Simulation summary

We ran r²SCAN on Nb2VSi2 [P4/mbm] and found that its calculated Eg is 0.00 eV. Measurements on PbO (P4/nmm) find a smallest direct gap of 2.84 eV (300 K, optical absorption). We ran TASK on PbO [Pnma] and found that its calculated minimum direct band gap is 3.153 eV.